Calculated properties

Compound	Symmetry	System	measured	Functional	Remark	Result
Sr2LaMn2O7	I4/mmm	-	ordered moment = 2.63 μB (bilayer Ruddlesden-Popper, tetragonal, type-A AFM, for Mn, 20 K, single crystal neutron diffraction)	DFT-r2SCAN	-	mean density of states in a window of roughly ±0.4 eV centred on E_F 0.081 states/eV per atom; spin polarisation near the Fermi level 99.07 %; largest atomic spin magnetic moment 3.080 μ_B
Hf2CSn	R3m	-	-	DFT-HSE06	-	calculated E_gap 0.0 eV
chalcopyrite AgAlS2	-	W_Al, 1 of 10 replaced	-	DFT-r2SCAN	-	substitution energy E_sub 4.4 eV
TlHSnF6	P1	Va_F⁰ (site 6 of 6), 36-atom simulation cell	-	DFT-PBEsol	-	net magnetic moment of the simulation cell (spin only) 1 μ_B; largest atomic spin magnetic moment 0.176 μ_B
Ta4WMo5	P4/mmm	-	-	DFT-PBEsol	-	E_f -0.2 eV per atom
Na2B2Se7	P-1	K_Na, 1 of 8 replaced	-	DFT-HSE06	doubtful: the cell isn't fully relaxed	calculated largest eigenvalue gap in the neighborhood of the Fermi level 2.558 eV; calculated electronic gap between occupied and empty levels 2.558 eV
Sc5GeS5	C2/m	-	-	DFT-r2SCAN	-	closest atom–atom distance 2.555 Å
CeMo2CSi2	P4/mmm	As_Si, 1 of 8 replaced	-	DFT-PBEsol	-	substitution energy E_sub 0.2 eV